Task: estimate the r2SCAN meta-GGA result for Fe4Co6MnPdNi4 (space group No. 69).
Answer: atomic volume 11.5 Å³/atom

Task: estimate the DFT (PBEsol) result for ordered Ga0.25Al0.75Sb (space group No. 160).
Answer: atomic volume 29.2 Å³/atom

Experimentally, Co2MnSi (Fm-3m) has a volume of 11.09 Å³/atom (diffraction).
Q: What does DFT-LDA give for L21 Co2MnSi?
A: The atomic volume is 10.5 Å³/atom.

In experiments on LaPb3 (Pm-3m), the volume is 30.16 Å³/atom (diffraction).
Q: What does DFT (PBE) give for L12 LaPb3 (space group Pm-3m)?
A: The atomic volume is 30.9 Å³/atom.

Task: estimate the SevenNet-0 (machine-learned potential) result for Sc3BiO4Se2 (space group No. 38).
Answer: atomic volume 16.1 Å³/atom

Q: What does BLYP give for In2AsN (space group No. 115)?
A: The atomic volume is 23.7 Å³/atom.

Q: What does DFT (PBEsol) give for TiMoC (space group P3m1)?
A: The atomic volume is 12.3 Å³/atom.

Q: What does DFT (PBEsol) give for ordered KLiHf0.5Ti0.5N2 (space group No. 121)?
A: The atomic volume is 16.0 Å³/atom.